| crystal | symmetry | system | experimental value | method | remark | result |
|---|---|---|---|---|---|---|
| ZrAgZn2 | P4/mmm | - | - | r2SCAN+D3(BJ)-ATM | - | density of states N(E) averaged over approximately EF ± 0.4 eV 0.513 states/eV per atom |
| Sc2Al3InTe8 | C2/m | - | - | PET-MAD-S 1.6 (machine-learned potential) | - | heat of formation -0.77 eV per atom |
| HfNb2Ga3 | P2/m | - | - | r2SCAN+SOC | - | calculated energy band gap 0.00 eV |
| MoPt9In2 | P4/mmm | copper-for-platinum substitution (site 3 of 4), 1 in 18 | - | PET-MAD-S 1.6 (machine-learned potential) | - | ΔE_sub 0.43 eV |
| La5Zn2Sn | I4/mcm | indium-for-zinc substitution, 1 in 8 | - | HSE | - | ΔE_sub -0.73 eV |
| BaH5O3Br | P4/nmm | sulfur-for-bromine substitution, 1 in 4 | - | r2SCAN+D3(BJ) | doubtful | calculated energy separation between the highest filled and lowest empty states 0.843 eV |
| Te2As2S | R-3m | sheet, 2 layers | - | r2SCAN+D3(BJ) | - | cleavage energy 0.36 J m⁻² |
| La6Ag5Al | - | (010)-oriented slab, about 8 Å thick ({110} on the underlying cubic axes), with Mg for the outermost Ag | - | HSE | - | calculated energy band gap 0.00 eV |
| rock-salt scandium monoselenide | - | tellurium-for-selenium substitution, 1 in 16 | - | optB88-vdW | - | density of states N(E) averaged over approximately EF ± 0.4 eV 0.669 states/eV per atom |
| (010) In2AlSb3 surface | Imm2 | 6.8 Å film | - | GGA-PBEsol | - | conduction band minimum below the vacuum level 4.56 eV |
| LaIrAl2 | R3m | - | - | HSE | doubtful: it includes the strain energy of another functional's geometry | heat of formation -0.83 eV per atom |
| HfTa2NbC4 | Pmm2 | - | - | HSE | - | density of states N(E) averaged over approximately EF ± 0.4 eV 0.268 states/eV per atom |
| ZrSe2 | P-6m2 | sheet, 5 layers | ZrSe2 (P-3m1): work function 5.22 eV (single crystal, (001) face, photoemission) | LDA | doubtful | work function 5.92 eV |
| NaPdTl2F6 | I4/mmm | - | - | PBEsol+DMFT | - | largest long-lived d-shell local moment in the paramagnetic state 1.672 μ_B; largest instantaneous d-electron local moment 1.748 μ_B; quasiparticle mass enhancement factor m*/mb 1.179 |
| YMo2Si2C | P4/mmm | - | - | r²SCAN | - | a 4.202 Å; lattice parameter c 5.289 Å |
| (110) VW2Cr3 surface | P4/mmm | 8.4 Å film | - | HSE | - | work function 4.94 eV |
| Cd2Hg2ZnSe5 | I-4m2 | - | - | Stillinger-Weber (force field) | - | GH 24.94 GPa; Young's modulus (Voigt–Reuss–Hill average) 65.01 GPa; second-order elastic constant C11 94.30 GPa; second-order elastic constant C12 31.35 GPa; second-order elastic constant C13 41.01 GPa; second-order elastic constant C33 80.40 GPa |
| Ge3SiC | C2/m | neutral carbon antisite on the silicon site, 30-atom cell, from the pure elements | - | r²SCAN | - | formation energy E_f 0.81 eV |
| (10-10) Nb2FeGa3 surface | P6_3/mmc | 13.1 Å film | - | r²SCAN | - | net magnetization 0.31 Bohr magnetons per atom |
| monoclinic WO3 | P21/c | Sc substituting for W (site 1 of 2), 1 in 8 | - | GGA-PBEsol | doubtful | total spin magnetic moment of the cell 3 μ_B; largest single-site spin moment (m_max) 0.524 μ_B |
| PtAu15 | P-6m2 | neutral vacant gold site (site 1 of 5), 32-atom cell, Pt-rich | - | GGA-PBEsol | - | formation energy E_f 0.51 eV |
| NbPd6Zn | P4/mmm | - | - | r2SCAN+SOC | - | density of states N(E) averaged over approximately EF ± 0.4 eV 0.468 states/eV per atom |
| Ta2CrFe3 | R-3m | - | - | mBEEF | doubtful | density of states N(E) averaged over approximately EF ± 0.4 eV 0.954 states/eV per atom; spin polarisation in the vicinity of the Fermi level -13.35 %; largest single-site spin moment (m_max) 1.458 μ_B |
| K2HfNbO6 | Fm-3m | barium-for-potassium substitution, 1 in 8 | - | GGA-PBEsol | - | ΔE_sub -4.60 eV |
| Sc4Ru2NiGa | R-3m | neutral vacant gallium site, 32-atom cell | - | HSE03 | - | density of states N(E) averaged over approximately EF ± 0.4 eV 0.441 states/eV per atom |
| SrCuZn3 | C2/c | - | - | BEEF-vdW | - | density of states N(E) averaged over approximately EF ± 0.4 eV 0.519 states/eV per atom |
| MgZn2SeTe2 | P3m1 | neutral Zn-on-Te antisite (next to 3 Mg and 1 Zn), 24-atom cell, from the pure elements | - | r²SCAN | - | formation energy E_f 3.98 eV |
| (100) Zn3SSeTe surface | Imm2 | 6.0 Å film | - | PET-OMat-S (machine-learned potential) | - | γ_surf 0.30 J m⁻² |
| BaCu2InSe2S2 | Fmm2 | - | - | r²SCAN | - | density 5.229 g cm⁻³; average nearest-neighbor distance ⟨dNN⟩ 2.553 Å; a 9.453 Å; b 9.528 Å; lattice parameter c 8.480 Å; mean nearest-neighbour (NN) distance of sulfur for a coordination number of 3 2.464 Å |
| (110) B2 GdCu surface | - | 7.3 Å film | - | r²SCAN | - | density of states N(E) averaged over approximately EF ± 0.2 eV 0.998 states/eV per atom; spin polarisation in the vicinity of the Fermi level 21.82 %; largest single-site spin moment (m_max) 7.375 μ_B |
| Sc2ZrNiAu2Al3 | - | (010)-oriented slab, about 12 Å thick ({10-10} on the underlying hexagonal axes) | - | HSE | - | calculated energy band gap 0.00 eV |
| SrHgPb | Cmc2_1 | lanthanum-for-strontium substitution, 1 in 8 | - | HSE | - | density of states N(E) averaged over approximately EF ± 0.4 eV 0.287 states/eV per atom |